When La2PdNiSb2 in P-6m2 is calculated with HSE, the elastic constant C33 is 110.0 GPa, the elastic constant C44 is 40.56 GPa, the Poisson's ratio (Hill average) is 0.305, the longitudinal speed of sound in a polycrystal is 4.215 km/s, the transverse speed of sound in a polycrystal is 2.231 km/s and the elastic Debye temperature is 255.6 K.
We ran r²SCAN on LaFeSe3 in Pnma (spins alternating (110) planes) and found that its volume is 24 Å³ per atom.
When S (Fddd) at ambient pressure is measured, the Debye temperature is 165 K (for 0 to 10 K). When S (amorphous, glassy) at ambient pressure is measured, the Poisson's ratio is 0.379 (273 K). When S in Pm-3m (under 1.5 GPa) is calculated with r²SCAN, the Poisson's ratio (Hill average) is 0.416, the longitudinal speed of sound in a polycrystal is 6.141 km/s, the transverse speed of sound in a polycrystal is 2.330 km/s and the elastic Debye temperature is 308.1 K.
We ran PET-OMAD-S (machine-learned potential) on AgAlSiTe2Se2 in P1 and found that its volume is 27 Å³ per atom.
Experiment gives unstrained BiNbO4 (P-1) a volume of 13.55 Å³/atom (diffraction). We ran PET-OMat-S (machine-learned potential) on BiNbO4 in P-1 (-1% (010) biaxial strain) and found that its volume is 14 Å³ per atom.
When BaSbAs2 in C2/m (+2.25% shear strain between [010] and [100]) is calculated with MS-B86bl, the calculated band gap is 0.0 eV.
When HfMn2Zn3 in P4/mmm is calculated with HLE17, the density of states within about 0.4 eV of the Fermi level is 0.573 states/eV per atom and the largest spin moment on one atom is 3.903 μB.
When Tl6WO12 in R-3 is calculated with revPBE0, the onset of strong absorption (10 per μm) is 3.392 eV, the reflectance at 589 nm is 18.09 %, the refractive index at 589 nm is 2.480, the extinction coefficient at 589 nm is 0.002, the refractive index at 193 nm is 1.918 and the extinction coefficient at 193 nm is 1.307.
We ran BEEF-vdW on TaSn2PtS8 in P3m1 and found that its density of states within about 0.4 eV of the Fermi level is 0.181 states/eV per atom.
Experimentally, unstrained ZnO (P63mc) has a band gap of 3.44 eV. When rock-salt ZnO in Fm-3m (-1.5% uniaxial strain along [111]) is calculated with TASK, the calculated smallest direct gap is 3.837 eV.
When BaNbP2O8 in P-3m1 (under +3.38% shear between [0001] and [1-100]) is calculated with PBEsol+DMFT, the largest lasting moment of a d shell in the paramagnet is 0.889 μB and the largest instantaneous moment of a d shell is 1.490 μB.
When Cd2Pt6Si in C2/m is calculated with PET-OMat-S (machine-learned potential), the shear modulus (Hill average) is 41.80 GPa, the Young's modulus (Hill average) is 115.3 GPa, the Poisson's ratio (Hill average) is 0.380, the longitudinal speed of sound in a polycrystal is 3.760 km/s, the transverse speed of sound in a polycrystal is 1.657 km/s and the elastic Debye temperature is 215.5 K.
We ran GGA-PBEsol on CdMg4S2Se3 in I-4m2 and found that its shear modulus (Hill average) is 16.05 GPa, its Young's modulus (Hill average) is 43.71 GPa, its elastic constant C11 is 80.25 GPa, its elastic constant C12 is 33.08 GPa and its elastic constant C13 is 46.84 GPa.
We ran PET-MAD-S 1.6+D3(BJ) (machine-learned potential) on In5C3N in P63mc and found that its volume is 16 Å³ per atom.
We ran GGA-PBEsol on Ni3Pt4Cu in P4/mmm (under uniaxial strain of +3% in the [001] direction) and found that its calculated band gap is 0.0 eV.
When NaBe2Zn2P3 in R3m (ordered, space group R3m, 50% unlike pairs) is calculated with r²SCAN, the median energy of the optical transitions is 4.752 eV and the energy relative to the R-3m order with 67% unlike pairs is -15.85 meV/atom.